First-principles data

Compound, Symmetry, System, Theory, Remark, Result, measured
monoclinic Th2SeS5, "Pm, monoclinic", "two-dimensional crystal, 2 layers", HSEsol, -, theoretical lowest direct band-gap energy E_dir 2.774 eV, -
tetragonal SnTi2N3Br, "P4/mmm, tetragonal", "(110) face, 6.5 Å film", DFT (PBEsol), -, average distance from each atom to its closest neighbor 2.156 Å; film thickness (nucleus to nucleus) 6.055 Å; smallest interatomic separation 1.943 Å, -
monoclinic Zr2SSe3, "Cm, monoclinic", "two-dimensional crystal, 3 layers", rev-vdW-DF2, doubtful, conduction band minimum below the vacuum level 5.44 eV, -
trigonal AlGa5N6, "P31m, trigonal", "neutral vacant nitrogen site (site 3 of 3), 36-atom cell, from the pure elements", DFT (PBEsol), -, defect formation energy 4.37 eV, -
BiSb3Se4Te2, -, "neutral bismuth-on-selenium antisite (site 2 of 4) in a sheet, 20-atom cell", DFT-LDA, doubtful, total spin moment m_s of the cell 0.196 Bohr magnetons; maximum spin magnetic moment on a single atom 0.050 Bohr magnetons, -
trigonal YAlO3, "P3m1, trigonal", "(11-20) face, 8.3 Å film", DFT (PBEsol), -, conduction band minimum below the vacuum level 1.94 eV, -
MgZnO2, Cmmm, "(100) surface, 15.5 Å film", PBE+D3(BJ), -, theoretical E_gap 0.00 eV, "MgZnO2 (alloy, P63mc): band gap 4.5 eV (film)"
TiSTe, -, "tellurium-site arsenic in a sheet, 1 in 12", DFT-LDA, doubtful, WF 5.32 eV, -